Simulation summary

| compound | space group | case | method | remark | result | expt. |
|---|---|---|---|---|---|---|
| SiH | P-3m1 | sheet, 3 layers | rev-vdW-DF2 | - | cleavage energy 0.2 J/m^2 | - |
| TaScGe₄ | F222 | - | SevenNet-l3i5 (machine-learned potential) | - | bulk modulus K 113 GPa | - |
| Na2NiTiO4 | P2/m | neutral Ni-on-Na antisite (site 2 of 2), 32-atom cell | GGA-PBE | - | net spin magnetization integrated over the cell 9.003 μ_B | - |
| Zn₆S₅Se | P1 | neutral Zn vacancy defect (VZn) (site 4 of 6), 24-atom supercell | LDA | doubtful | net spin magnetization integrated over the cell 0.440 μ_B; maximum atom-resolved spin moment 0.090 μ_B | - |
| Ir₃CaSrO₈ | R3m | neutral Ir vacancy defect (VIr), 26-atom supercell | BLYP | - | near-Fermi-level density of states (DOS, window half-width ≈ 0.4 eV) 0.602 states/eV per atom | - |
| Mn₃Ta₃Sb₂ | Pmm2 | neutral Mn vacancy defect (VMn) (14-fold site), supercell size: 32 atoms, reference: pure elements | GGA-PBE | - | energy of formation 0.7 eV | - |
| beta-gallium(III) oxide | - | (100) slab, t_film = 12.1 Å | r2SCAN+D3(BJ) | - | calculated band gap 2.6 eV | bulk Ga2O3 (β, C2/m): optical gap 4.7 eV (single crystal, (100) face, UV transmission) |
| MoSeTe | - | sheet | GGA-PBEsol | doubtful | electron affinity (EA) 4.1 eV | - |
| Hf₂SeTe₃ | P3m1 | Sb substituting for Te (SbTe) (site 3 of 3), substitution level 1/12 | rVV10 | - | ΔE_sub 1.3 eV | - |
| Zn3Al2S6 | R3 | In substituting for Zn, 1 in 9 | GGA-PBE | doubtful: it includes the strain energy of another functional's geometry | ΔE_sub 1.7 eV | - |
| ZnHgSe₂ | P3m1 | (112̄0) slab, t_film = 8.5 Å | PBE+D3(BJ) | - | electron affinity (EA) 4.5 eV | - |
| Sn₃CuO₄ | P4mm | - | rev-vdW-DF2 | - | a 3.845 Å; unit-cell edge length c 9.047 Å; mass density 6.006 g cm⁻³; mean distance to the closest neighbouring atom 2.136 Å; mean bond length at the Cu site for 4-fold coordination 1.956 Å | - |
| Mo₂Nb | Fmmm | (100) slab, t_film = 7.9 Å | PET-OMAD-S (machine-learned potential) | - | E_surf 3.3 J/m^2 | - |
| Bi₂Sb₂Se₃Te₃ | - | neutral Te-on-Se antisite defect (TeSe) (next to 1 Bi and 2 Sb) in a sheet, 20-atom supercell | GGA-PBE | doubtful | ionization energy 5.5 eV | - |
| Ga₅InP₃Sb₃ | Cm | - | GGA-PBE | - | mean bond length at the P site for 4-fold coordination 2.492 Å | - |
| SnCuAs₂ | I4̄2d | - | rev-vdW-DF2 | - | near-Fermi-level density of states (DOS, window half-width ≈ 0.2 eV) 0.542 states/eV per atom | - |
| GaAlO3 | R-3 | Si substituting for Ga, 25% Si | LAK | - | calculated largest spacing between adjacent energy levels near the Fermi level 4.472 eV; calculated HOMO-LUMO gap 0.000 eV | GaAlO3 (alloy, R-3c): band gap 6.45 eV (film, XPS energy-loss onset) |
| Ni₅PtMn₂ | P4/mmm | Cu substituting for Ni (CuNi) (next to 4 Mn and 8 Ni), doped with 20% copper | MS2 | - | near-Fermi-level density of states (DOS, window half-width ≈ 0.4 eV) 0.550 states/eV per atom; spin polarization near the Fermi level -15.71 %; net spin magnetization integrated over the cell 10.41 μ_B; maximum atom-resolved spin moment 3.618 μ_B | - |
| InGaSSe | R3m | Cd substituting for In, 1 in 7 | PBE+D3(BJ) | - | a 3.823 Å; unit-cell edge length c 23.52 Å; average bond length at the dopant site (4 nearest neighbors) 2.612 Å; change in cell volume per atom -0.989 % | - |
| B20 rhodium germanide | P2₁3 | (001) slab, t_film = 9.7 Å | r²SCAN | - | near-Fermi-level density of states (DOS, window half-width ≈ 0.2 eV) 0.508 states/eV per atom | - |
| Pt₃SnS₂Se₆ | P3m1 | As substituting for Se (AsSe) (site 6 of 6), substitution level 1/24 | r²SCAN | doubtful: it includes the strain energy of another functional's geometry | ΔE_sub 0.5 eV | - |
| LaLuO3 | P3m1 | Hf substituting for Lu (site 2 of 3), 11.1% Hf | optB88-vdW | - | calculated largest spacing between adjacent energy levels near the Fermi level 3.586 eV; calculated HOMO-LUMO gap 0.000 eV | LaLuO3 (Pnma): optical gap 5.6 eV (at an unstated temperature, on a single crystal) |
| FeTi2P2Cl2 | P1 | - | r²SCAN | doubtful: a missing or small moment may come from starting with too little spin, or none | near-Fermi-level density of states (DOS, window half-width ≈ 0.4 eV) 0.690 states/eV per atom | - |
| In3GaSe3S | P3m1 | Ge substituting for Ga, 1 in 4 | r2SCAN+D3(BJ) | - | ΔE_sub 1.7 eV | - |
| L12 NbCo3 | Pm-3m | Zr substituting for Nb, 1 in 8 | GGA-PBEsol | - | a 3.592 Å; average bond length at the dopant site (12 nearest neighbors) 2.577 Å; change in cell volume per atom 0.802 % | - |
| WReS₄ | Pm | sheet, number of layers: 2 | PBE+D3(BJ) | - | mean distance to the closest neighbouring atom 2.392 Å; distance between the outermost atomic planes 9.329 Å; avg. interlayer spacing 6.044 Å | - |
| Al₂SrSi₂ | P3̄m1 | (112̄0) slab, t_film = 10.4 Å | WC | - | ionization energy 3.6 eV | - |
| Ti₂Hf | C2/m | - | PET-MAD-S 1.6 (machine-learned potential) | - | V/N 19 Å³/atom | - |
| cadmium chloride | R3̄m | sheet, number of layers: 2 | SCAN | doubtful | reciprocal of the direction-averaged inverse hole effective mass 1.116 m0 | - |
| SnSiO₄ | C222₁ | Ga substituting for Si (GaSi), substitution level 1/4 | GGA-PBE | - | a 7.501 Å; b 7.548 Å; unit-cell edge length c 7.621 Å; average bond length at the dopant site (4 nearest neighbors) 1.851 Å; change in cell volume per atom 2.986 % | - |
| Al₂GaIn₃N₆ | P1 | O substituting for N (ON) (site 2 of 6), substitution level 1/12 | r²SCAN | - | ΔE_sub -1.9 eV | - |
| Pb₅Se₄Te | C2/m | (100) slab, t_film = 6.3 Å | HSE06@PBE | - | calculated min. direct gap 1.065 eV | - |